DFT (r2SCAN) run on hexagonal lanthanum oxide (P-3m1) finished: calculated energy gap = 4.23 eV [experiment: band gap = 5.4 eV (single crystal, optical absorption edge)]
hybrid DFT (HSE06) run on (11-20)-oriented AuLiC2 surface (P-6m2), 9.4 Å thick finished: calculated energy gap = 2.27 eV
DFT (LDA) run on Ca4AlGa3As4O4 (Cm) finished: calculated energy gap = 1.53 eV
DFT (PBEsol) run on Cd2RbCsOSe2 (P-1) finished: calculated energy gap = 1.39 eV
hybrid DFT (HSE06) run on Sr2NaKBr6 (R3) finished: calculated energy gap = 5.71 eV
hybrid DFT (HSE06) run on BiAlO3, (001) film, about 10 Å thick (on the ordered crystal's own axes), with La for the outermost Bi finished: calculated energy gap = 4.26 eV
r2SCAN+rVV10 run on CuV2Ti2 (Fmmm) finished: calculated energy gap = 0.00 eV
AM05 run on NbRbCs2OF5 (I4mm) finished: calculated energy gap = 0.00 eV
DFT (PBEsol) run on Ni7Si3 (C2/m), (100) surface, 11.9 Å film finished: calculated energy gap = 0.00 eV
HSE12s run on CuAgYLa, thin film exposing the (110) face, ≈8 Å thick, Ag → Au substitution at the outermost Ag sites finished: calculated energy gap = 0.00 eV
r2SCAN+SOC run on Cs2HfCl4Br2 (C2/m), (100) surface, 12.7 Å film finished: calculated energy gap = 4.12 eV
rev-vdW-DF2 run on (110)-oriented Ga2IrSc surface (Cmcm), 3.8 Å thick finished: calculated energy gap = 0.00 eV
hybrid DFT (HSE06) run on (001)-oriented AgV4S8 surface (I-4m2), 14.4 Å thick finished: calculated energy gap = 0.00 eV
hybrid DFT (HSE06) run on Mg4CuZn, (100) film, about 13 Å thick, with Ca for the outermost Mg finished: calculated energy gap = 0.00 eV
DFT (r2SCAN) run on (110)-oriented AgPt2Mo surface (P4/mmm), 3.9 Å thick finished: calculated energy gap = 0.00 eV
HISS run on (100)-oriented Co3Fe5 surface (I4/mmm), 4.0 Å thick finished: calculated energy gap = 0.00 eV
r2SCAN+SOC run on BiAgPd6 (P4/mmm) finished: calculated energy gap = 0.00 eV
DFT (r2SCAN) run on (110)-oriented InNb2Ti2 surface (C2/m), 12.7 Å thick finished: calculated energy gap = 0.00 eV
DFT (PBEsol) run on Ti2WSi2 (P4/mbm), (100) surface, 9.7 Å film finished: calculated energy gap = 0.00 eV
hybrid DFT (HSE06) run on CrPd2Au (P4/mmm) finished: calculated energy gap = 0.00 eV
HISS run on (10-10)-oriented InRh2Ba surface (R-3m), 8.0 Å thick finished: calculated energy gap = 0.00 eV
hybrid DFT (HSE06) run on TlKTe2 (I4/mcm) finished: calculated energy gap = 0.80 eV
PBEsol+D3 run on (100)-oriented Ga3NP2 surface (I-4m2), 3.6 Å thick finished: calculated energy gap = 1.05 eV
rSCAN run on CdPb3TeSe3 (P4mm) (remark: doubtful: the gap is so narrow that the bands may be crossed or inverted) finished: calculated energy gap = 0.07 eV